TiO2 [P42/nmc], on the lattice of HfO2 by HSE06 -> calculated band gap 3.2 eV [observed: unstrained TiO2 (I41/amd): band gap = 3.4 eV]
Ga3P2Sb [I-4m2], under biaxial strain of -3% in the (110) plane by PBE+SOC -> calculated band gap 0.3 eV [observed: Ga3P2Sb (alloy, F-43m): band gap = 1.7 eV (film, spectroscopic ellipsometry)]
3C-silicon carbide, under biaxial strain of -1.5% in the (110) plane by PBEsol -> calculated band gap 1.0 eV [observed: unstrained SiC (3C, F-43m): band gap = 2.36 eV (298 K)]
Al2Ta [Fm-3m] by r²SCAN -> calculated band gap 0.0 eV
FeNi [R-3m], under uniaxial strain of +0.5% in the [0001] direction by PBE -> calculated band gap 0.0 eV
α-tin [Fd-3m], under biaxial strain of -0.5% in the (111) plane by r²SCAN -> calculated band gap 0.0 eV [observed: unstrained Sn (α (gray tin), Fd-3m): band gap = 0.0 eV (zero-gap)]
ReMo3S8 [Pmm2], +1% [001] uniaxial strain, lateral dimensions fixed by GFN1-xTB (tight binding) (remark: doubtful: it relaxed to a cell whose proportions differ from the given one's by over 8%) -> calculated band gap 0.0 eV
CdMgTe2 [R3m], +1.5% biaxial (0001) strain at constant perpendicular cell length by GLLB-SC -> calculated band gap 2.3 eV
Mo2S2SeTe [P3m1], -1% biaxial strain in the (0001) plane by HSE06 -> calculated band gap 0.9 eV
ZrSSe, sheet, +1.6% biaxial strain in its plane by GFN1-xTB (tight binding) -> calculated band gap 0.8 eV
WMoTe4 [P-6m2], +1.2% shear strain between [1-100] and [0001] by LDA -> calculated band gap 0.7 eV
Sr2TiPbO6 [P4/mmm] by HSE06 -> calculated band gap 1.1 eV
Cr3Se4, two-dimensional crystal, +2% uniaxial strain along the shortest lattice vector by HSE06 (remark: doubtful: the cells may be in different spin or electronic states, so their differences needn't come from the stated change) -> calculated band gap 0.0 eV
CrAuO2 [C2/m] by revTPSS -> calculated band gap 0.8 eV
BST50 (BaSrTi2O6) [I4mm], under biaxial strain of +2.4% in the (001) plane by GLLB-SC -> calculated band gap 3.7 eV [observed: Ba0.5Sr0.5TiO3 (alloy, Pm-3m): optical gap = 3.05 eV (film, spin-coated at 5500 rpm on Si, annealed at 850 C, Tauc plot from reflectance)]
cuprous oxide (Cu2O) [Pn-3m], under uniaxial strain of +1.5% in the [111] direction by HSE06 -> calculated band gap 2.0 eV [observed: unstrained Cu2O (Pn-3m): band gap = 2.2 eV (direct)]
Hf2S3Se [P3m1] by HSE06 -> calculated band gap 1.2 eV
Pb2SnFe6Si3 [P3m1] by r2SCAN+rVV10 -> calculated band gap 0.0 eV
CuAg5Sb2 [Pmm2] by LDA -> calculated band gap 0.0 eV
Ge2Sb2Se5 [Cm], under biaxial strain of +0.8% in the (010) plane by LAK -> calculated band gap 0.2 eV
monoclinic WO3 [P21/c], -1% biaxial strain in the (001) plane by HSE06@PBE -> calculated band gap 3.0 eV [observed: unstrained WO3 (P21/c): band gap = 2.7 eV]
beta-silicon nitride, strained +4.5% in shear between [0001] and [11-20] by RPBE -> calculated band gap 4.1 eV [observed: unstrained Si3N4 (amorphous): band gap = 5.0 eV (298 K)]
aluminum nitride (AlN) by GW (G0W0@PBE) -> calculated band gap 5.7 eV [observed: band gap = 6.2 eV (2H, direct)]
spinel CdCr2Se4 [Fd-3m] by PBE -> calculated band gap 0.4 eV [observed: optical gap = 1.3 eV (spinel, 298 K)]